Simulation summary

PBEsol+DMFT run on Ti2CrMo3 (space group R-3m, rhombohedral) finished: maximum PM-phase persistent d-shell moment = 0.191 μB, largest instantaneous d-shell moment m_inst = 2.008 μB, quasiparticle mass enhancement factor m*/m_b = 1.172
HSE06+D3(BJ) run on Zr3S2Se4 (space group P-3m1, trigonal) finished: computed E_g = 0.70 eV
PET-MAD-S 1.6 (machine-learned potential) run on Ta2NbSi (space group Ama2, orthorhombic) finished: formation energy = -0.35 eV/atom
HSE06 run on Sr2TiO4 (space group Pbam, orthorhombic), on the lattice of Sr2HfO4 finished: computed minimum direct band gap = 4.181 eV
r2SCANh run on CsNaCdTe2 (space group I-4m2, tetragonal) finished: computed E_g = 2.14 eV
PET-MAD-S 1.6 (machine-learned potential) run on GaAl2N3 (space group Imm2, orthorhombic) finished: κ_l,avg (300 K) = 107.0 W/mK, κ_l,avg (300 K, no isotope scattering) = 112.4 W/mK
HSE06 run on chalcopyrite CdSnP2, +1.5% shear strain between [110] and [001] finished: lowest zone-centre optic mode frequency (negative when imaginary) = 62.47 1/cm
PET-OMAD-S (machine-learned potential) run on La2RhPtGa6 (space group Amm2, orthorhombic) finished: incompressibility = 89 GPa
PBEsol run on TaAuPtNi (space group I-4m2) finished: incompressibility = 251 GPa
PBEsol run on YScAlN3 (space group P3m1, trigonal), -1% uniaxial strain along [0001] finished: mean ε_trans = 0.202 %
SevenNet-0 (machine-learned potential) run on Ga2Al3P4As (space group Imm2, orthorhombic), +1.2% biaxial strain in the (010) plane finished: average volume per atom = 21.6 Å³/atom
TASK run on MgCd2ZnSe4 (space group Pm, monoclinic) finished: harmonic average of the effective mass of holes over crystal directions = 0.497 mₑ
PBEsol run on Y10PN (space group P2/m) finished: N(E) within ~0.4 eV of E_F = 1.194 states/eV per atom
rVV10 run on GaSeBr (space group P2_1/m, monoclinic) (remark: without LO-TO splitting) finished: maximum zone-center phonon frequency (no LO-TO splitting) = 304 1/cm
HSE06 run on GeH2 (space group P4_32_12, tetragonal) finished: computed minimum direct band gap = 2.095 eV
MACE-MPA-0 (machine-learned potential) run on MgAg2SiSSe3 (space group Cm, monoclinic) (remark: without LO-TO splitting) finished: maximum zone-center phonon frequency (no LO-TO splitting) = 435 1/cm
WC run on VPt (space group P4/mmm), -1% biaxial strain in the (001) plane finished: average volume per atom = 13.7 Å³/atom; vs experimental value: unstrained VPt (P4/mmm): volume = 14.08 Å³/atom (diffraction)
HSE06 run on Ca3PbO5 (space group P-43m) finished: lowest zone-centre optic mode frequency (negative when imaginary) = -73.00 1/cm
HSE12s run on TaTiSb (space group P4/nmm, tetragonal) finished: average volume per atom = 18.5 Å³/atom
SevenNet-0 (machine-learned potential) run on ScGaAl3As5 (space group Imm2) finished: average volume per atom = 24.5 Å³/atom
r2SCAN run on hexagonal-diamond Ge, +1.2% biaxial strain in the (11-20) plane finished: cell parameter a = 4.027 angstrom, c-axis length = 6.680 angstrom, crystal density = 5.183 g/cm^3, mean distance to the closest neighbouring atom = 2.462 angstrom, shortest Ge nearest-neighbour distance = 2.462 angstrom, longest Ge–X distance (X = first-shell neighbor) = 2.493 angstrom; vs experimental value: Ge (P63/mmc): a = 3.986, c = 6.577 Å (nanostructure, synchrotron X-ray diffraction); unstrained Ge (diamond cubic, Fd-3m): density = 5.323 g/cm³ (293 K)
r2SCAN+rVV10 run on IrCuMg4 (space group P4/mmm, tetragonal) finished: N(E) within ~0.2 eV of E_F = 0.326 states/eV per atom
r2SCAN run on Ir4Bi4TeSe3 (space group R3, rhombohedral) (remark: without LO-TO splitting) finished: maximum zone-center phonon frequency (no LO-TO splitting) = 208 1/cm
MACE-MPA-0 (machine-learned potential) run on In4Al2NP5 (space group Pm) finished: VRH shear modulus G = 33.99 GPa, Hill-averaged Young's modulus = 89.69 GPa, Poisson's ratio (Hill) = 0.320, empirically estimated Vickers hardness = 5.132 GPa, longitudinal acoustic velocity (polycrystalline average) = 5.519 km s⁻¹, polycrystalline transverse sound velocity = 2.842 km s⁻¹
LAK run on PdPtSi2 (space group Pmn21) (remark: doubtful: it includes the strain energy of another functional's geometry) finished: formation energy = -0.46 eV/atom
r2SCAN run on CdGa4As4S (space group R3m, rhombohedral) finished: crystal density = 5.173 g/cm^3, mean distance to the closest neighbouring atom = 2.436 angstrom, cell parameter a = 4.020 angstrom, c-axis length = 49.75 angstrom, mean distance between the cadmium site and the 4 closest atoms = 2.571 angstrom
SevenNet-l3i5 (machine-learned potential) run on Al2BiSbO8 (space group Immm, orthorhombic) finished: VRH shear modulus G = 94.26 GPa, Hill-averaged Young's modulus = 240.3 GPa, largest normal-mode wavenumber at the simulation cell's Brillouin-zone center = 716.2 1/cm, mixing enthalpy with respect to Cmmm AlBiO4 and Cmmm AlSbO4 = 8.381 meV per atom, Poisson's ratio (Hill) = 0.275, longitudinal acoustic velocity (polycrystalline average) = 6.883 km s⁻¹
BLYP run on MgTa3B8 (space group P6/mmm, hexagonal) finished: N(E) within ~0.4 eV of E_F = 0.291 states/eV per atom
PBEsol run on In2GaAlP4 (space group Pm, monoclinic), -3% uniaxial strain along [010], other dimensions held (remark: without LO-TO splitting) finished: maximum zone-center phonon frequency (no LO-TO splitting) = 430 1/cm
HSE06 run on Nb3Au2 (space group I4/mmm, tetragonal), +1.5% uniaxial strain along [100] finished: N(E) within ~0.2 eV of E_F = 0.515 states/eV per atom, strain energy E_s = 2.041 meV per atom, uniaxial stress (tension positive) = 2.406 GPa
PBEsol run on Ru3CuAl2 (space group P4/mmm) finished: lowest zone-centre optic mode frequency (negative when imaginary) = 131.5 1/cm
GFN1-xTB (tight binding) run on GaN (space group P4_2/mnm, tetragonal), at 8 GPa finished: average volume per atom = 12.6 Å³/atom; vs experimental value: GaN (P63mc) at ambient pressure: volume = 11.52 Å³/atom (diffraction)